Task: estimate the PBEsol result for B4 zinc oxide (+2.4% equibiaxial strain in (0001)).
Answer: B_0 131 GPa
In experiments on unstrained ZnO (wurtzite (B4), P63mc), the bulk modulus is 144 GPa (ultrasonic pulse technique).

Task: estimate the PBEsol result for ordered Mg3Sb0.5As1.5 (Cm, no. 8).
Answer: mean Sb–neighbor distance (7 nearest neighbors) 2.881 angstrom and mean As–neighbor distance (7 nearest neighbors) 2.782 angstrom

Q: What does AM05 give for CsCl-type CuY?
A: The calculated energy gap is 0.00 eV.
Measurements on it find a band gap of 0 eV (B2 (CsCl type), a metal, no gap).

Task: estimate the PBEsol result for ordered Cd0.5Zn0.5Se (R3m, no. 160) (fixed MgZnSe2 cell).
Answer: average nearest-neighbor distance 2.459 angstrom and mean Cd-site bond distance (CN = 4) 2.573 angstrom

Q: What does MS2 give for BiMgTl (P4/nmm, no. 129)?
A: The heat of formation is -0.15 eV atom⁻¹.

Task: estimate the PBE0 result for potassium tetrabromoplatinate(II) (P4/mmm, no. 123).
Answer: calculated smallest direct gap 3.595 eV

Q: What does r2SCAN give for rocksalt cesium fluoride (Fm-3m, no. 225)?
A: The V/N is 27.2 Å³/atom.
In the lab, it shows a volume of 27.11 Å³/atom (diffraction).

Task: estimate the LDA result for Li4HI3 (Pm-3m, no. 221).
Answer: directionally averaged hole effective mass (harmonic mean) 1.125 mₑ, Voigt–Reuss–Hill shear modulus 17.81 GPa, Hill-averaged Young's modulus 43.37 GPa, highest phonon frequency at q = 0 for the cell used in the calculation 344.1 cm^-1, Poisson's ratio (Hill) 0.217 and v_L (polycrystal) 3.580 km s⁻¹

Task: estimate the HSE06@PBE result for rubidium bromide (Fm-3m, no. 225) (fixed RbI cell).
Answer: calculated smallest direct gap 5.031 eV
Experiment gives unstrained RbBr (rocksalt, Fm-3m) a band gap of 7.4 eV.

Task: estimate the r2SCAN result for alpha-tantalum hemicarbide.
Answer: room-temperature resistivity 14.0 uOhm cm
As measured, Ta2C (P-3m1) has a resistivity of 49 μΩ cm (293 K).

Q: What does SevenNet-0 (machine-learned potential) give for wurtzite boron phosphide (P6_3mc, no. 186) (-2.4% equibiaxial strain in (11-20))?
A: The energy difference ΔE with respect to the unstrained lattice is 11.54 meV atom⁻¹ and the mean in-plane stress (negative in compression) is -6.508 GPa.

Task: estimate the PBEsol result for ordered Ga0.5Al0.5P (R3m, no. 160).
Answer: elastic stiffness constant C13 43.47 GPa, elastic stiffness constant C33 170.2 GPa, elastic stiffness constant C44 43.22 GPa, Poisson's ratio (Hill) 0.259, empirically estimated Vickers hardness 7.415 GPa and v_L (polycrystal) 6.825 km s⁻¹